First-principles data

According to r²SCAN, HfGaSbO6 in P42nm, tetragonal has a calculated smallest same-k valence-to-conduction gap with SOC of 3.22 eV.
According to r²SCAN, WLa2N4 in Fddd, orthorhombic has a calculated smallest same-k valence-to-conduction gap with SOC of 1.98 eV.
According to r²SCAN, double perovskite WMgLaNaO6 in C2/m, monoclinic has a calculated smallest same-k valence-to-conduction gap with SOC of 3.57 eV.
According to r²SCAN, Cs2PbN2O6Cl2 in I41/amd, tetragonal has a calculated smallest same-k valence-to-conduction gap with SOC of 2.54 eV.
At the r²SCAN level, ThO2 in Fm-3m shows a calculated smallest same-k valence-to-conduction gap with SOC of 4.98 eV. Experimentally, it has a band gap of 5.4 eV (fluorite (cubic), single crystal, spectroscopic ellipsometry).
At the r²SCAN level, AuAg5F4 in Cm, monoclinic shows a calculated smallest same-k valence-to-conduction gap with SOC of 1.11 eV.
According to r²SCAN+rVV10, CsLuCdTe3 in Cmcm has a calculated smallest same-k valence-to-conduction gap with SOC of 1.63 eV.
At the r²SCAN+rVV10 level, Hg4MgS5 in P3m1, trigonal shows a calculated smallest same-k valence-to-conduction gap with SOC of 0.13 eV.